First-principles data

Crystal & Symmetry & Case & Theory & Remark & Result & measured \\
\hline
PdGeS & No. 29 & -0.75% biaxial strain in the (010) plane & mBJ & - & median of the optical transition energies 2.516 eV & - \\
CF$_{2}$OS & No. 14 & -2.25% biaxial strain in the (010) plane & HSE06+BSE & doubtful: the result may have an error that comes from the set-up or the analysis & E$_{X}$ (lowest bright state) 2.946 eV & - \\
COTe & No. 160 & - & rVV10 & - & wavenumber of the lowest-lying optical phonon at the Brillouin zone centre (negative if imaginary) 82.12 cm⁻¹ & - \\
PtRu & No. 166 & - & DFT (r2SCAN) & - & second-order elastic constant C$_{13}$ 179.7 GPa; second-order elastic constant C$_{33}$ 564.3 GPa; second-order elastic constant C$_{44}$ 163.9 GPa; Poisson's ratio (Hill) 0.287; aggregate compressional wave velocity V$_{P}$ 5.463 km/s; transverse elastic wave velocity in the polycrystal 2.986 km/s & - \\
VRu & No. 74 & - & PET-OMat-S (machine-learned potential) & - & atomic volume 14 Å^3/atom & VRu (Pm-3m): volume 13.50 Å³/atom (diffraction) \\
Pt$_{3}$CuNi$_{4}$ & No. 25 & - & MGGAC & - & magnetic moment 0.5 μB/atom & - \\
Sr$_{2}$ScInTe$_{4}$ & No. 10 & - & DFT (r2SCAN) & - & mass density 5.180 g/cm^3; average distance from each atom to its closest neighbor 3.120 Å; a 7.725 Å; lattice constant b 4.557 Å; lattice parameter c 8.128 Å; lattice angle β of the conventional cell 108.7 ° & - \\
1T-NbS$_{2}$ & - & +1.2% uniaxial strain along [1-100] & GFN1-xTB (tight binding) & - & electronic DOS in a window of about ±0.2 eV centered on the Fermi energy 1.120 states/eV per atom; average band velocity magnitude at E$_{F}$ 2.048 10⁵ m/s; ΔE vs. the undeformed cell 0.712 meV atom⁻¹; uniaxial tensile stress (negative in compression) 1.079 GPa & - \\
La$_{5}$AgSe$_{8}$ & No. 82 & - & DFT (r2SCAN) & - & formation energy per atom -2.1 eV per atom & - \\
Sr$_{3}$Al$_{2}$O$_{6}$ & No. 139 & - & DFT (PBEsol) & without LO-TO splitting & top zone-centre optical mode 721 cm⁻¹ & - \\
C$_{12}$H$_{12}$Br$_{2}$Cl$_{2}$CuN$_{2}$ & No. 2 & +3% biaxial strain in the (001) plane, other dimensions held & PBEsol+DMFT & - & largest screened d-shell local moment in the paramagnetic phase 0.209 μ_B; largest instantaneous d-electron local moment 0.493 μ_B & - \\
Zr$_{3}$AlP & No. 63 & - & DFT (r2SCAN) & - & θ$_{D}$ from elastic constants 372.5 K & - \\
Sn$_{7}$S$_{6}$Te & No. 166 & - & DFT (r2SCAN) & - & atomic volume 26 Å^3/atom & - \\
NiTiO$_{3}$ & No. 148 & R-3 order with 62% unlike pairs & DFT (r2SCAN) & not the ground state & mass density 5.035 g/cm^3; average distance from each atom to its closest neighbor 1.888 Å; a 5.045 Å; lattice parameter c 27.76 Å & NiTiO3 (hexagonal, R-3): density 5 g/cm³ (298 K) \\
Mg$_{2}$CdZn$_{4}$O$_{7}$ & No. 160 & -3% uniaxial strain along [0001] & DFT (PBEsol) & - & CBM effective mass 0.16 m₀ & - \\
ordered ZrS$_{1.5}$Se$_{0.5}$ & No. 8 & - & vdW-DF-C09 & doubtful & formation energy per atom -1.5 eV per atom & - \\
CoNiCu$_{3}$ & No. 44 & at 10 GPa & DFT (r2SCAN) & - & electronic DOS in a window of about ±0.2 eV centered on the Fermi energy 0.512 states/eV per atom; spin polarisation near the Fermi level -37.17 %; largest single-site spin moment (m$_{max}$) 1.954 μ_B & - \\
ScSnCl$_{5}$ & No. 71 & - & DFT (r2SCAN) & - & formation energy per atom -1.8 eV per atom & - \\
BiSeBr & P63mc & - & rev-vdW-DF2 & - & second-order elastic constant C$_{33}$ 25.09 GPa; second-order elastic constant C$_{44}$ 9.58 GPa; Poisson's ratio (Hill) 0.268 & - \\
Co$_{3}$PtNi$_{2}$ & No. 141 & +2.4% biaxial strain in the (001) plane, other dimensions held & DFT (PBEsol) & - & magnetic moment 1.2 μB/atom & - \\
intermetallic Na3RbK2Bi2 & P3m1 & - & DFT (PBEsol) & - & atomic volume 39 Å^3/atom & - \\
CaCdMo$_{2}$O$_{8}$ & No. 82 & - & DFT-LDA & - & theoretical direct gap E$_{g}$,dir 2.582 eV & - \\
PdFeO$_{2}$ & No. 166 & - & PET-OMat-S (machine-learned potential) & without LO-TO splitting & top zone-centre optical mode 645 cm⁻¹ & - \\
SrCaP4 & C2 & at 1 GPa & DFT (r2SCAN) & doubtful: the k-mesh, or the interpolation on it, may be too coarse & electronic DOS in a window of about ±0.2 eV centered on the Fermi energy 0.239 states/eV per atom & - \\